DFT results

Crystal & Space group & experiment & Method & Average volume per atom [Å³/atom] \\
\hline
orthorhombic PdBr$_{2}$ & Pnnm, no. 58 & PdBr2 (C2/c): volume = 27.39 Å³/atom (diffraction) & HSE06+D3 & 25.9 \\